DFT results

Compound; Space group; Case; Method; Remark; Result; measured
tetragonal Tl2SeCl2Br4; No. 87; neutral selenium monovacancy, 36 atoms/cell; OFR2; doubtful: the cell's symmetry or starting geometry may have kept it from a lower structure; "calculated widest gap near the Fermi level 0.766 eV; calculated gap between filled and empty levels 0.738 eV"; -
tetragonal CaSc2O4; No. 141; -; HSE06; -; "calculated widest gap near the Fermi level 5.552 eV; calculated gap between filled and empty levels 5.552 eV"; -
Zn3Mo2O9; P21/m; Hg substituting for Zn (site 3 of 3), 1 in 6; HSE06; -; "calculated widest gap near the Fermi level 4.487 eV; calculated gap between filled and empty levels 4.487 eV"; -
tetragonal Mg3BN3; No. 123; indium-for-boron substitution, substituted fraction x = 1/8; HSE06; doubtful; calculated widest gap near the Fermi level 1.123 eV; -
orthorhombic Na2Ca2C3O9; No. 38; -; r2SCAN0; -; "calculated widest gap near the Fermi level 7.699 eV; calculated gap between filled and empty levels 7.699 eV"; optical gap 6.05 eV (powder, UV cutoff edge in diffuse reflectance)
monoclinic Ga4PAs2Sb; No. 6; neutral gallium monovacancy (next to 3 As and 1 Sb), 32 atoms/cell; HSE06; -; "calculated widest gap near the Fermi level 0.302 eV; calculated gap between filled and empty levels 0.000 eV"; -
tetragonal NaTaN2; No. 122; neutral tantalum self-interstitial, 32 atoms/cell; HSE06; -; "calculated widest gap near the Fermi level 1.426 eV; calculated gap between filled and empty levels 0.297 eV; net spin moment of the cell 1 μB; largest spin moment on one atom 0.126 μB"; -
YCu3Se3; R-3; Ni substituting for Cu, 1 in 12; DD-r2SCANH; doubtful; calculated widest gap near the Fermi level 1.614 eV; undoped YCu3Se3 (trigonal, P-3): band gap 0.88 eV (thermal gap from conductivity)
InAl5P2As4; P1; Ge substituting for As (site 1 of 4), 1 in 8; HSE06; -; "calculated widest gap near the Fermi level 1.530 eV; calculated gap between filled and empty levels 0.000 eV"; -
cubic SiC2N4; No. 224; -; HSE06; -; "calculated widest gap near the Fermi level 5.567 eV; calculated gap between filled and empty levels 5.567 eV"; -
rhombohedral CsInBr3; No. 148; neutral bromine monovacancy, 30 atoms/cell; HSE06; -; "calculated widest gap near the Fermi level 0.537 eV; calculated gap between filled and empty levels 0.000 eV"; -
Y3NO3; R-3m; -; DSH; -; "calculated widest gap near the Fermi level 4.073 eV; calculated gap between filled and empty levels 4.073 eV"; -
σ-Ni2P2O7; No. 14; neutral phosphorus monovacancy, 44 atoms/cell; sX-LDA; "not the ground state; doubtful"; "calculated widest gap near the Fermi level 1.621 eV; calculated gap between filled and empty levels 0.190 eV; net spin moment of the cell 17 μB; largest spin moment on one atom 1.852 μB"; -
monoclinic Sc2BiSbTe6; No. 8; neutral tellurium monovacancy (site 4 of 6), 30 atoms/cell; rVV10; -; "calculated widest gap near the Fermi level 0.509 eV; calculated gap between filled and empty levels 0.509 eV"; -
BeZn5S3Se3; Cm; -; PBEsol; doubtful: it relaxed to a cell whose proportions differ from the given one's by over 8%; "calculated widest gap near the Fermi level 1.796 eV; calculated gap between filled and empty levels 1.796 eV"; -
monoclinic ZnCN2; No. 5; -; RS-DDH; -; "calculated widest gap near the Fermi level 5.948 eV; calculated gap between filled and empty levels 5.948 eV"; ZnCN2 (I-42d): band gap 4.32 eV (indirect gap)
hexagonal Hg3AsS4Br; No. 186; -; DD-RSH-CAM; -; "calculated widest gap near the Fermi level 2.661 eV; calculated gap between filled and empty levels 2.661 eV"; optical gap 2.43 eV (taken as an indirect gap, at room temperature, from a Tauc plot of absorption, on a single crystal)
tetragonal Ca4Sb2S; No. 122; neutral calcium monovacancy, 28 atoms/cell; AM05; doubtful; calculated widest gap near the Fermi level 1.105 eV; -
monoclinic HfS3; No. 11; ruthenium-for-hafnium substitution, substituted fraction x = 1/8; r2SCAN+D3(BJ)-ATM; -; "calculated widest gap near the Fermi level 1.411 eV; calculated gap between filled and empty levels 1.411 eV"; undoped HfS3 (ZrSe3 type, P21/m): optical gap 2.8 eV (optical absorption)
orthorhombic RbAgO2; No. 63; chlorine-for-oxygen substitution, substituted fraction x = 1/16; HSEsol; -; "calculated widest gap near the Fermi level 1.739 eV; calculated gap between filled and empty levels 1.739 eV; net spin moment of the cell 1 μB; largest spin moment on one atom 0.406 μB"; -
monoclinic Mg2Pb5S5Se2; No. 8; neutral selenium monovacancy (next to 6 Mg), 42 atoms/cell; HSE06; -; "calculated widest gap near the Fermi level 0.312 eV; calculated gap between filled and empty levels 0.000 eV"; -
TlSbSe2; P1; -; PBEsol; -; "calculated widest gap near the Fermi level 0.384 eV; calculated gap between filled and empty levels 0.384 eV"; TlSbSe2 (monoclinic, P21): band gap 0.82 eV (single crystal)
monoclinic Ga2AlN3; No. 6; neutral nitrogen monovacancy (site 3 of 6), 24 atoms/cell; HSE06; -; "calculated widest gap near the Fermi level 2.162 eV; calculated gap between filled and empty levels 0.000 eV"; Ga2AlN3 (alloy, P63mc): band gap 4.09 eV (film, photoluminescence peak)
glaserite-type K3YV2O8; -; chlorine-for-oxygen substitution (2-fold site), x_Cl = 4.17%; evGW0@r2SCAN; doubtful; calculated widest gap near the Fermi level 3.658 eV; -
wolframite-type ZnWO4; -; iron-for-zinc substitution, substituted fraction x = 1/4; HSE06; -; "calculated widest gap near the Fermi level 2.259 eV; calculated gap between filled and empty levels 2.259 eV; net spin moment of the cell 4 μB; largest spin moment on one atom 3.599 μB"; -
FeSb4; C2; Ru substituting for Fe, 1 in 6; HSE06; -; "calculated widest gap near the Fermi level 1.006 eV; calculated gap between filled and empty levels 1.006 eV"; -
In3Ga2Al2As7; I-4m2; neutral As vacancy (next to 2 Al and 2 In), 28-atom cell; HSE06; -; "calculated widest gap near the Fermi level 0.441 eV; calculated gap between filled and empty levels 0.000 eV"; -
rhombohedral Ti2PtNiSi2; No. 160; neutral platinum antisite on the titanium site (10-fold site), 24 atoms/cell; PBEsol; -; "calculated widest gap near the Fermi level 0.520 eV; calculated gap between filled and empty levels 0.000 eV"; -
In5N2P3; Cm; neutral P vacancy (site 3 of 3), 30-atom cell; r2SCAN; -; "calculated widest gap near the Fermi level 0.462 eV; calculated gap between filled and empty levels 0.000 eV"; -
monoclinic Zn2GeSiN4; No. 6; neutral zinc monovacancy (4-fold site), 32 atoms/cell; HSE06; -; "calculated widest gap near the Fermi level 2.052 eV; calculated gap between filled and empty levels 0.166 eV"; -
tetragonal BiAlO3; No. 99; cadmium-for-aluminum substitution, substituted fraction x = 1/8; GAM; doubtful: the moment doesn't fit the electron count, so bands are partly filled on this k-mesh; "calculated widest gap near the Fermi level 2.056 eV; calculated gap between filled and empty levels 0.000 eV"; -
orthorhombic Cs2LiMnO4; No. 36; nitrogen-for-oxygen substitution (site 2 of 3), substituted fraction x = 1/16; PBEsol; doubtful; calculated widest gap near the Fermi level 1.313 eV; -